Simulation summary

InGaAl₂N₄ (I4̄2m), biaxial ε∥ = -2.4%, (001) plane
functional: HSE06 hybrid DFT
calculated energy gap: 3.2 eV

GaAl₂BN₄ (P3m1)
functional: r2SCAN meta-GGA
calculated energy gap: 4.0 eV

RbMg3ZnPAs2 (Pmm2), on the lattice of CsMg3ZnPAs2
functional: HSE06 hybrid DFT
calculated energy gap: 1.8 eV

In₄GaN₅ (Immm)
functional: HSE06 hybrid DFT
calculated energy gap: 1.1 eV
measured: Ga0.2In0.8N (alloy, P63mc): band gap 0.98 eV (film, 10 K, photoluminescence)